Formula & Symmetry & System & Functional & Remark & Result & expt. \\
\hline
AgSbTe$_2$ & Cmmm, orthorhombic & - & r²SCAN & - & V/N 28.0 A^3/atom & AgSbTe2 (P4/mmm): volume = 27.91 Å³/atom (293 K, diffraction) \\
Mg$_2$SnS$_4$ & P$\bar{3}$m1, trigonal & - & DD-RSH-CAM & - & theoretical direct band gap 3.278 eV & Mg2SnS4 (orthorhombic, Pnma): band gap = 2.05 eV (approximate) \\
InB$_3$AsSb$_3$ & Amm2, orthorhombic & - & MACE-MPA-0 (machine-learned potential) & - & Voigt–Reuss–Hill shear modulus 28.20 GPa; polycrystalline Young's modulus (Hill) 75.63 GPa; Voigt-Reuss-Hill Poisson ratio ν$_{VRH}$ 0.341; Vickers hardness (empirical model) 4.258 GPa; v$_L$ (polycrystal) 4.465 km s⁻¹; S-wave velocity of the polycrystalline material 2.193 km s⁻¹ & - \\
MgCu3S3Te & P3m1 & - & r²SCAN & - & theoretical density 4.472 g/cm³; mean nearest-neighbour distance 2.296 Å; lattice parameter a 3.806 Å; c-axis lattice parameter 25.97 Å; average of the 4 shortest interatomic distances from the Cu site 2.354 Å & - \\
AlN & F$\bar{4}$3m, cubic & external pressure of 6 GPa & LDA & doubtful & directional harmonic mean hole mass ⟨1/m$_h$*⟩⁻¹ 0.705 m_0 & - \\
Y3ScGeBiTe2 & Pm & - & r²SCAN & - & theoretical energy gap 0.00 eV & - \\
WNb2S6 & P-6m2 & at 2 GPa & mTASK & - & D(E) averaged from about 0.2 eV below to about 0.2 eV above E$_F$ 0.521 states/eV per atom & - \\
ordered Sc$_{0.5}$Ga$_{2.5}$BN$_4$ & P3m1, trigonal & - & LDA & - & theoretical energy gap 1.91 eV & - \\
ordered Si$_{0.5}$Ge$_{0.5}$ & I$\bar{4}$, tetragonal & - & r²SCAN & doubtful & electron effective mass m* 0.26 m_0 & - \\
In2Al3As4Sb & Imm2 & on the lattice of Ga2Al3As4Sb & WC & doubtful & directional harmonic mean hole mass ⟨1/m$_h$*⟩⁻¹ 0.185 m_0 & - \\
CoNi$_2$Ag$_3$Al$_6$ & Pm, monoclinic & - & r²SCAN & - & net spin moment 0.06 μB/atom & - \\
Nb$_3$SiC & Cmcm, orthorhombic & - & PET-MAD-S 1.6 (machine-learned potential) & - & Voigt–Reuss–Hill shear modulus 121.2 GPa; polycrystalline Young's modulus (Hill) 304.5 GPa; Voigt-Reuss-Hill Poisson ratio ν$_{VRH}$ 0.256; v$_L$ (polycrystal) 7.086 km s⁻¹; S-wave velocity of the polycrystalline material 4.058 km s⁻¹; Debye temperature (elastic) 551.9 K & - \\